Na2CoGaO4 (C2/m) by PBEsol -> volume 10 Å³/atom
Na3NbSe4 (I-43m) by PET-OMat-S (machine-learned potential) (remark: without LO-TO splitting) -> highest zone-center phonon frequency 286 cm-1
HgCl2 (corrosive sublimate), 2D slab by PBE -> ionization energy 7.7 eV
WMoO6 (P4mm) by SevenNet-l3i5 (machine-learned potential) -> lowest optical phonon at the zone centre (negative if imaginary) -106.1 cm⁻¹
CoNi2CuAl4 (Pmmm), under uniaxial strain of -1.5% in the [001] direction by PBEsol -> volume 12 Å³/atom
Ba2InSbSe5 (Cmc21) by HSE06@PBE -> theoretical band gap 1.4 eV; vs experiment: optical gap = 1.92 eV (at an unstated temperature)
Cs2SiF6 (cesium silicofluoride) (Fm-3m), in the unit cell of Rb2SiF6 by PBE -> mean distance to the nearest neighbour 2.020 Å, mean distance from the Cs site to its 12 nearest neighbours 3.086 Å
Cr2Te3 (dichromium tritelluride) (P-31c), (0001) in-plane biaxial strain of +3% by PBEsol -> lattice constant a 6.965 Å, lattice constant c 11.63 Å, density 6.620 g/cm³, mean distance to the nearest neighbour 2.707 Å, shortest distance from Te to its first shell of neighbours 2.703 Å, longest distance from Te to its first shell of neighbours 2.764 Å; vs experiment: unstrained Cr2Te3 (P-31c): density = 7 g/cm³; unstrained Cr2Te3 (trigonal Cr2S3 type, P-31c): a = 6.814, c = 12.073 Å (300 K, neutron diffraction)
Cd2PCl, sheet, +2.4% uniaxial strain in its plane, at right angles to a shortest lattice vector by MS2 (remark: doubtful) -> electron affinity 4.4 eV
zinc-blende boron monophosphide by rev-vdW-DF2 -> volume 12 Å³/atom; vs experiment: volume = 11.77 Å³/atom (diffraction)
In4N2PSb (Cm), (001) in-plane biaxial strain of +2% by LDA -> density of states within about 0.2 eV of the Fermi level 0.238 states/eV per atom, energy relative to the unstrained cell 4.814 meV/atom, mean in-plane stress, positive in tension 1.843 GPa
TiMoSSe3 (P3m1), (0001) in-plane biaxial strain of -3% by GFN1-xTB (tight binding) (remark: doubtful: it relaxed to a cell whose proportions differ from the given one's by over 8%) -> energy relative to the unstrained cell 15.32 meV/atom, mean in-plane stress, positive in tension -4.705 GPa
V3Fe3Co2 (P-4m2), (001) in-plane biaxial strain of +0.5% by PBEsol -> net magnetic moment 1.0 μB/atom
Pd3Ru2PtSi3 (Amm2), (001) in-plane biaxial strain of +1% by PBEsol -> longest distance from Pt to its first shell of neighbours 2.957 Å, strain normal to the (001) plane -1.357 %
CuAu-ordered Ga2AsSb by PET-OMat-S (machine-learned potential) -> shear modulus (Hill average) 32.62 GPa, Young's modulus (Hill average) 80.76 GPa, elastic constant C11 99.69 GPa, elastic constant C12 18.61 GPa, elastic constant C13 36.19 GPa, elastic constant C33 80.89 GPa
As2Te2Se, 2D slab by HSE06 -> electron affinity 3.9 eV
HCrO2 (I4/m) by r2SCAN+rVV10 (remark: doubtful: it includes the strain energy of another functional's geometry) -> formation energy -1.9 eV/atom; vs experiment: Cr2O3(H2O) (phase not stated): formation enthalpy = -358 kcal/mol (298 K)
PbCl2-type tin dichloride by rev-vdW-DF2 -> lattice constant a 7.707 Å, lattice constant b 4.385 Å, lattice constant c 9.190 Å, density 4.055 g/cm³, mean distance to the nearest neighbour 2.738 Å; vs experiment: a = 7.793, b = 4.43, c = 9.207 Å (diffraction, on the paper's own axes), density = 3.95 g/cm³ (given as specific gravity)
TaRuAgAl (F-43m) by PET-OMAD-S (machine-learned potential) -> shear modulus (Hill average) 22.19 GPa, Young's modulus (Hill average) 64.06 GPa, elastic constant C11 194.1 GPa, elastic constant C12 186.9 GPa, elastic constant C44 57.92 GPa, Poisson's ratio (Hill average) 0.444
theta-dinickel silicide (P63/mmc) by PBEsol -> density of states within about 0.2 eV of the Fermi level 0.574 states/eV per atom
Bi4SSe5, sheet by rVV10 -> electron affinity 5.2 eV
Fe3Au (Pm-3m) by revPBE -> formation energy 0.1 eV/atom
rhombohedral silver bismuth diselenide, under uniaxial strain of +1.5% in the [0001] direction by HSE06@PBE -> theoretical smallest direct gap 1.347 eV
CuZn (Pm-3m), in the unit cell of AuZn by PET-OMAD-S (machine-learned potential) -> bulk modulus 42 GPa; vs experiment: unstrained CuZn (phase not stated): bulk modulus = 116.2 GPa (293 K, cubic, from single-crystal elastic constants)
CsAlF4 (I-4m2) by PBEsol -> formation energy -3.3 eV/atom
Sc2Bi2AsCl (P3m1) by r2SCAN+D3(BJ) -> volume 26 Å³/atom
YIn2AlN4 (Pmm2) by HSE06 (remark: doubtful: the step to a band edge, which was taken from another method's bands, may not hold here) -> theoretical band gap 1.1 eV
CePtIn (P-62m) by PET-OMat-S (machine-learned potential) -> volume 23 Å³/atom
wurtzite SiGe (P63mc) by r2SCAN -> volume 21 Å³/atom
InGaAlP3 (Cm) by GFN1-xTB (tight binding) -> volume 23 Å³/atom
CdMgTe2 (R3m) by PBEsol -> theoretical band gap 1.3 eV
YSc2N3 (P21/m) by HSE06 (remark: doubtful: it includes the strain energy of another functional's geometry) -> energy relative to the P2/m order -19.34 meV/atom